{"compound": "costibite (cobalt sulfoantimonide)", "system": "(100) biaxial strain, ε∥ = -3%, ε⊥ = 0", "method": "DFT-PBEsol", "remark": "doubtful", "DOS near EF (about ±0.2 eV) [states/eV per atom]": 0.107}
{"compound": "monoclinic zinc hexafluorostannate (ZnSnF6)", "space_group": "Pm", "method": "DFT-PBE", "a-axis length [angstrom]": 4.201, "length of lattice vector b [angstrom]": 5.688, "lattice parameter c [angstrom]": 5.050, "density ρ [g/cm3]": 4.498, "mean nearest-neighbour distance [angstrom]": 1.954, "interaxial angle β in the conventional cell [deg]": 114.2}
{"compound": "trigonal TiMo2NbS8", "space_group": "P3m1", "method": "vdW-DF-C09", "remark": "doubtful: it includes the strain energy of another functional's geometry", "heat of formation [eV atom⁻¹]": -1.2}
{"compound": "cubic ZrZn3", "space_group": "Pm-3m", "method": "AM05", "average volume per atom [A^3/atom]": 16}
{"compound": "orthorhombic Hg2PbSnS4", "space_group": "Cmmm", "method": "r²SCAN+SOC", "DOS near EF (about ±0.2 eV) [states/eV per atom]": 0.236}
{"compound": "tetragonal ordered Ga0.8Al0.2N", "space_group": "I-4", "experiment": "Ga0.8Al0.2N (alloy, P63mc): optical gap 3.88 eV (film, 298 K, n-type, on sapphire, transmission cut-off near 320 nm, optical transmission)", "method": "PW91", "calculated band-gap energy [eV]": 2.3}
{"compound": "BaSrIrO4", "space_group": "I4mm", "system": "-2% biaxial strain in the (001) plane", "method": "DFT-PBEsol", "DOS near EF (about ±0.2 eV) [states/eV per atom]": 0.502, "strain energy per atom [meV atom⁻¹]": 13.17, "⟨σ∥⟩ (tension positive) [GPa]": -7.589}
{"compound": "monoclinic ordered Ba0.5Sr0.5TeO3", "space_group": "Pm", "system": "(001) in-plane biaxial strain of +1%", "method": "DFT (LDA)", "first-shell O bond distance (max.) [angstrom]": 1.915, "out-of-plane strain normal to (001) [%]": -0.743}
{"compound": "tetragonal Pb4SnSe5", "space_group": "I4/mmm", "system": "(001) in-plane biaxial strain of +2.4%", "method": "DFT-PBE", "calculated band-gap energy [eV]": 0.2}
{"compound": "Sc2In2AlN5", "space_group": "C2/m", "system": "+0.75% uniaxial strain along [010]", "method": "DFT-PBEsol", "CBM effective mass [m_0]": 0.52}
{"compound": "hexagonal RbCa4AsO3", "space_group": "P-6m2", "method": "MACE-MPA-0 (machine-learned potential)", "average volume per atom [A^3/atom]": 25}
{"compound": "LaPdSn", "space_group": "F-43m", "method": "DFT-r2SCAN", "remark": "without LO-TO splitting", "ω_max(Γ) [cm⁻¹]": 133}
{"compound": "rhombohedral ordered Sn0.25Ge0.625Si0.125", "space_group": "R3m", "method": "SCAN", "heat of formation [eV atom⁻¹]": 0.1}
{"compound": "hexagonal copper monoxide (CuO)", "space_group": "P63mc", "experiment": "CuO (C2/c): volume 10.11 Å³/atom (diffraction)", "method": "DFT-PBEsol", "average volume per atom [A^3/atom]": 11}
{"compound": "AgCo3", "space_group": "Pm-3m", "method": "DFT-r2SCAN", "magnetization M [μ_B/atom]": 1.4}
{"compound": "monoclinic MnZn2VF10", "space_group": "P21/c", "method": "PBE+U", "highest spin moment of any atom [Bohr magnetons]": 3.850}